L10 FePt [P4/mmm] (-1% biaxial strain in the (001) plane) was studied in PW91, where its density of electronic states g(E) within roughly 0.2 eV on either side of the Fermi level equals 0.608 states/eV per atom, its average band velocity magnitude at E_F equals 5.309 10⁵ m/s, its spin polarization around the Fermi energy equals -24.85 % and its largest local magnetic moment (spin contribution) equals 2.811 μ_B. Experimentally, FePt (P4/mmm) has an ordered moment of 2.8 μB (for Fe, by neutron diffraction, on a bulk sample).

CrNbS4 [P-6m2] (+1% biaxial strain in the (0001) plane) was studied in revTPSS (remark: doubtful), where its density of electronic states g(E) within roughly 0.2 eV on either side of the Fermi level equals 0.520 states/eV per atom.

Ni6GaSn [P-6m2] (+1.2% biaxial strain in the (0001) plane) was studied in DFT (r2SCAN) (remark: doubtful), where its density of electronic states g(E) within roughly 0.2 eV on either side of the Fermi level equals 0.782 states/eV per atom.

SnHgSeTe [Pmm2] (-1% uniaxial strain along [001]) was studied in SCAN, where its density of electronic states g(E) within roughly 0.2 eV on either side of the Fermi level equals 0.208 states/eV per atom and its average band velocity magnitude at E_F equals 7.254 10⁵ m/s.

Within DFT (PBEsol), Ti2TaMoSi4 [Pmm2] is found to have a density of electronic states g(E) within roughly 0.2 eV on either side of the Fermi level of 0.438 states/eV per atom.

Within DFT (PBEsol), CoPdNi2Ge4 [Pm] (-1.5% uniaxial strain along [100]) is found to have a density of electronic states g(E) within roughly 0.2 eV on either side of the Fermi level of 0.322 states/eV per atom, an E_strained − E_unstrained of 0.958 meV/atom and a σ_uniaxial (tensile > 0) of -1.266 GPa.

Hf2Ni2GeSi3 [Pm] (+2% uniaxial strain along [100]) was studied in DFT (LDA), where its density of electronic states g(E) within roughly 0.2 eV on either side of the Fermi level equals 0.543 states/eV per atom.

ZrSi3C3Sn [P3m1] was studied in r2SCAN+rVV10, where its density of electronic states g(E) within roughly 0.2 eV on either side of the Fermi level equals 0.226 states/eV per atom.

W4N3 [I4/mmm] was studied in LAK, where its density of electronic states g(E) within roughly 0.2 eV on either side of the Fermi level equals 0.657 states/eV per atom.

Within DFT (PBE), B2 AuMg [Pm-3m] is found to have a density of electronic states g(E) within roughly 0.2 eV on either side of the Fermi level of 0.280 states/eV per atom and an average band velocity magnitude at E_F of 12.98 10⁵ m/s.

Within DFT (PBE), PtNi2Si6 [P-3m1] (on the lattice of CoNi2Si6) is found to have a density of electronic states g(E) within roughly 0.2 eV on either side of the Fermi level of 0.263 states/eV per atom.

TiMoSe4 [P-6m2] (+0.75% shear strain between [0001] and [11-20]) was studied in GFN1-xTB (tight binding) (remark: doubtful: it relaxed to a cell whose proportions differ from the given one's by over 8%), where its density of electronic states g(E) within roughly 0.2 eV on either side of the Fermi level equals 0.321 states/eV per atom, its E_strained − E_unstrained equals -0.013 meV/atom and its tangential stress equals -0.022 GPa.

hcp Ag [P63/mmc] (+1.5% biaxial strain in the (11-20) plane, other dimensions held) was studied in SCC-DFTB (tight binding), where its density of electronic states g(E) within roughly 0.2 eV on either side of the Fermi level equals 0.359 states/eV per atom, its average band velocity magnitude at E_F equals 11.11 10⁵ m/s, its E_strained − E_unstrained equals 6.087 meV/atom and its average in-plane normal stress (+ tensile, − compressive) equals 3.194 GPa.

ordered Ta0.5Nb1.5Se3 [Pm] (-1% biaxial strain in the (001) plane) was studied in DFT (PBE), where its density of electronic states g(E) within roughly 0.2 eV on either side of the Fermi level equals 0.474 states/eV per atom, its E_strained − E_unstrained equals 1.547 meV/atom and its average in-plane normal stress (+ tensile, − compressive) equals -1.294 GPa.

PtNiGeSi [Pm] was studied in r2SCAN+rVV10, where its density of electronic states g(E) within roughly 0.2 eV on either side of the Fermi level equals 0.260 states/eV per atom.

Bi2NbTe3 [P-3m1] (on the lattice of Bi2SbTe3) was studied in DFT (PBEsol) (remark: doubtful), where its density of electronic states g(E) within roughly 0.2 eV on either side of the Fermi level equals 1.221 states/eV per atom.

ordered Cd0.25Zn0.75 [Pmm2] was studied in LDA (VWN), where its density of electronic states g(E) within roughly 0.2 eV on either side of the Fermi level equals 0.274 states/eV per atom and its average band velocity magnitude at E_F equals 11.02 10⁵ m/s.

Co2Ag2In3Al3 [Pm] (-1.5% biaxial strain in the (001) plane) was studied in vdW-DF-C09 (remark: doubtful), where its density of electronic states g(E) within roughly 0.2 eV on either side of the Fermi level equals 0.328 states/eV per atom and its E_strained − E_unstrained equals 3.666 meV/atom.

YRuB [P-62m] (on the lattice of ScRuB) was studied in DFT (r2SCAN) (remark: doubtful), where its density of electronic states g(E) within roughly 0.2 eV on either side of the Fermi level equals 0.656 states/eV per atom.

Within DFT (LDA), Cd2PbSnS4 [Cmmm] (on the lattice of Hg2PbSnS4) is found to have a density of electronic states g(E) within roughly 0.2 eV on either side of the Fermi level of 0.174 states/eV per atom.

Within LDA (VWN), ZrTi2TaVN5 [Imm2] is found to have a density of electronic states g(E) within roughly 0.2 eV on either side of the Fermi level of 0.572 states/eV per atom, a spin polarization around the Fermi energy of 9.99 % and a largest local magnetic moment (spin contribution) of 0.409 μ_B.

bcc indium metal was studied in DFT (LDA), where its density of electronic states g(E) within roughly 0.2 eV on either side of the Fermi level equals 0.473 states/eV per atom and its average band velocity magnitude at E_F equals 14.60 10⁵ m/s.

elemental antimony (Sb) [Pm-3m] was studied in r2SCAN+D3(BJ) (remark: doubtful), where its density of electronic states g(E) within roughly 0.2 eV on either side of the Fermi level equals 0.444 states/eV per atom and its average band velocity magnitude at E_F equals 16.75 10⁵ m/s.

LiMg2Ag [Fm-3m] was studied in DFT (PBEsol), where its density of electronic states g(E) within roughly 0.2 eV on either side of the Fermi level equals 0.332 states/eV per atom and its average band velocity magnitude at E_F equals 10.55 10⁵ m/s.

V6SbN2 [P312] was studied in PW91, where its density of electronic states g(E) within roughly 0.2 eV on either side of the Fermi level equals 0.912 states/eV per atom.

Within PBE+D3(BJ), VWS2Se2 [P-6m2] (on the lattice of TaWS2Se2) is found to have a density of electronic states g(E) within roughly 0.2 eV on either side of the Fermi level of 0.400 states/eV per atom, a spin polarization around the Fermi energy of -50.92 % and a largest local magnetic moment (spin contribution) of 0.727 μ_B.

Within DFT (PBEsol), body-centered cubic elemental sodium is found to have a density of electronic states g(E) within roughly 0.2 eV on either side of the Fermi level of 0.460 states/eV per atom, an average band velocity magnitude at E_F of 10.65 10⁵ m/s, an orientationally averaged unscreened plasma frequency of 6.021 eV and a bulk resistivity × MFP, directional mean of 14.03 10⁻¹⁶ Ω m². Experiment gives it a plasma energy of 5.7 eV (Drude fit to optical data).

Within RPBE, Pt2Ni2SiGe3 [Pm] (-0.5% uniaxial strain along [001]) is found to have a density of electronic states g(E) within roughly 0.2 eV on either side of the Fermi level of 0.356 states/eV per atom.

CuAu-I-type PdMn was studied in DFT (r2SCAN) (remark: not the ground state), where its density of electronic states g(E) within roughly 0.2 eV on either side of the Fermi level equals 0.329 states/eV per atom, its average band velocity magnitude at E_F equals 8.037 10⁵ m/s, its spin polarization around the Fermi energy equals -14.36 % and its largest local magnetic moment (spin contribution) equals 4.155 μ_B. Experimentally, PdMn (CuAuI type, P4/mmm) has an ordered moment of 4.4 μB (for Mn, 298 K, neutron diffraction).

epsilon-titanium(II) hydride (+1.6% biaxial strain in the (001) plane) was studied in DFT (r2SCAN), where its density of electronic states g(E) within roughly 0.2 eV on either side of the Fermi level equals 0.265 states/eV per atom, its average band velocity magnitude at E_F equals 3.234 10⁵ m/s, its E_strained − E_unstrained equals 2.170 meV/atom and its average in-plane normal stress (+ tensile, − compressive) equals 3.603 GPa.

Within DFT (PBEsol), tricopper phosphide (Cu3P) [P-3m1] is found to have a density of electronic states g(E) within roughly 0.2 eV on either side of the Fermi level of 0.253 states/eV per atom.

CuAu [Pm-3m] was studied in DFT (PBE), where its density of electronic states g(E) within roughly 0.2 eV on either side of the Fermi level equals 0.277 states/eV per atom and its average band velocity magnitude at E_F equals 12.93 10⁵ m/s.